At the TM level, B1 zirconium(III) nitride shows a density of states within about 0.4 eV of the Fermi energy of 0.332 states/eV per atom.

At the PET-OMat-S (machine-learned potential) level, SnAlY [No. 187] shows a bulk modulus B of 66 GPa.

At the DFT-r2SCAN level, Hf2TiSe6 [C2/m] (remark: doubtful: it includes the strain energy of another functional's geometry) shows an E_form of -1.45 eV/atom.

At the DFT-PBEsol level, GaB4AsP3Sb [No. 1] shows a static relative permittivity of 11.8.

At the DFT-r2SCAN level, CoCeGe3 [No. 107] (+1% [100] uniaxial strain) shows a frequency of the lowest Γ-point optical mode (negative values denote imaginary frequencies) of 101.3 cm-1.

At the PET-MAD-S 1.6 (machine-learned potential) level, RhPtHf4 [No. 123] shows a frequency of the lowest Γ-point optical mode (negative values denote imaginary frequencies) of 57.25 cm-1.

At the MACE-MPA-0 (machine-learned potential) level, W2IrNi [Pmm2] shows a frequency of the lowest Γ-point optical mode (negative values denote imaginary frequencies) of 69.39 cm-1.

As measured, Sc2Si2O7 (C2/m) has a thermal conductivity of 9.3 W/(m K) (polycrystal, 295 K, steady-state thermoreflectance). At the DFT-PBEsol level, thortveitite (scandium pyrosilicate) shows a frequency of the lowest Γ-point optical mode (negative values denote imaginary frequencies) of 140.3 cm-1, a lattice thermal conductivity (κxx + κyy + κzz)/3 at 300 K of 9.037 W/m·K and a mean phonon thermal conductivity κph at 300 K, excluding phonon-isotope scattering of 9.049 W/m·K.

At the PET-OMat-S (machine-learned potential) level, PtRh2Ru [No. 119] shows a Hill shear modulus of 142.5 GPa, a Young's modulus E in the Hill approximation of 361.0 GPa, a stiffness matrix element C11 of 400.8 GPa, a stiffness matrix element C12 of 184.1 GPa, a stiffness matrix element C13 of 188.7 GPa and a stiffness matrix element C33 of 392.3 GPa.

At the TM level, In2AlMg [No. 119] (-1.5% isotropic strain within the (001) plane) (remark: doubtful) shows an E(ε) − E(0) of 2.340 meV/atom.

According to PET-OMAD-S (machine-learned potential), B1 potassium fluoride (-1.6% isotropic strain within the (111) plane) has an E(ε) − E(0) of 1.622 meV/atom and a mean in-plane normal stress in the tension-positive convention of -0.881 GPa.

According to LAK, ZrWTa2C4 [No. 65] (remark: doubtful: it includes the strain energy of another functional's geometry) has an E_form of -0.55 eV/atom.

According to PET-MAD-S 1.6 (machine-learned potential), InSc2N3 [No. 71] (-1.6% isotropic strain within the (010) plane) has an E(ε) − E(0) of 7.354 meV/atom and a mean in-plane normal stress in the tension-positive convention of -6.584 GPa.

At the DFT-PBEsol level, Hg3ZnS4 [No. 121] shows a calculated energy gap of 0.00 eV.

According to DFT-HSE06, Pt3Mo [No. 47] has a calculated energy gap of 0.00 eV.

At the DFT-HSE06 level, Hg4SiGe3Te4 [No. 156] shows a density of states within about 0.4 eV of the Fermi energy of 0.189 states/eV per atom.

According to PET-OMat-S (machine-learned potential), 33R-carborundum [No. 160] (-0.5% isotropic strain within the (11-20) plane) has an E(ε) − E(0) of 0.922 meV/atom and a mean in-plane normal stress in the tension-positive convention of -2.775 GPa.

According to PET-OMat-S+D3(BJ) (machine-learned potential), MgZn5Se4Te2 [P31m] has a Hill shear modulus of 21.84 GPa, a Young's modulus E in the Hill approximation of 57.87 GPa, a stiffness matrix element C11 of 86.72 GPa, a stiffness matrix element C12 of 44.24 GPa, a stiffness matrix element C13 of 32.63 GPa and a stiffness matrix element C33 of 103.7 GPa.

At the vdW-DF level, In2AgLi [No. 225] shows a calculated energy gap of 0.00 eV.

At the r2SCAN+SOC level, Ta2ZrC [No. 65] ((001) plane strained biaxially by +2%, remaining dimensions unchanged) shows a density of states within about 0.2 eV of the Fermi energy of 0.610 states/eV per atom, a mean Fermi velocity ⟨vF⟩ of 3.466 10⁵ m/s, an E(ε) − E(0) of 18.52 meV/atom and a mean in-plane normal stress in the tension-positive convention of 8.718 GPa.

According to DFT-PBEsol, HgSc4As4Se [R3m] (-3% uniaxial strain along [11-20]) has an E(ε) − E(0) of 1.868 meV/atom and a σ_uniaxial (tensile > 0) of -0.767 GPa.

At the DFT-PBEsol level, K2CdSnS4 [I-42m] shows a hole effective mass (harmonic mean over directions) of 1.080 m_0, a Hill shear modulus of 14.17 GPa, a Young's modulus E in the Hill approximation of 35.88 GPa, a stiffness matrix element C11 of 46.57 GPa and a stiffness matrix element C12 of 11.33 GPa.

At the PET-OMat-S (machine-learned potential) level, Sn3As2SeS5 [No. 1] shows a V/N of 26.5 Å3/atom.

According to HISS, ZnCuAg4 [C2/m] (remark: without LO-TO splitting) has a top zone-centre optical mode of 179 cm-1.